First-principles data

When CaPb2I6 (C2/m) is calculated with DFT (LDA), the volume is 39 Å³ per atom.

We ran revTPSS on HfY2P3 (I4/mmm, tetragonal) and found that its volume is 21 Å³ per atom.

When ZrSn2N4 (R3m) is calculated with DFT-PBEsol, the volume is 13 Å³ per atom.

We ran DFT (LDA) on Cd2RuZr3 (P4/mmm, tetragonal) and found that its volume is 19 Å³ per atom.

We ran PBEsol+U+D3(BJ) on Ga2ZnSiO6 (P-3m1, trigonal) and found that its volume is 10 Å³ per atom.

When Rh3P3I5Cl (P31m, trigonal) is calculated with rVV10, the volume is 26 Å³ per atom.

We ran MS-B86bl on L12 Pd3Pt (-2% biaxial strain in the (001) plane) and found that its volume is 15 Å³ per atom.

When NiBi2 (C2/m) (+0.8% uniaxial strain along [001]) is calculated with HISS, the volume is 23 Å³ per atom.

We ran HISS on NbWMo2Si8 (P4/mmm) and found that its volume is 13 Å³ per atom.

When MnPtF6 (R-3) (+1% uniaxial strain along [11-20]) is calculated with DFT-PBEsol, the volume is 14 Å³ per atom. Experimentally, unstrained MnPtF6 (R-3) has a volume of 13.30 Å³/atom (diffraction).

We ran DFT (r2SCAN) on AlCd2NaS4 (I-42m, tetragonal) and found that its volume is 24 Å³ per atom.

We ran DFT (r2SCAN) on GaAgTe2 (I-42d, tetragonal) and found that its volume is 31 Å³ per atom. Measurements on it find a volume of 29.51 Å³/atom (diffraction).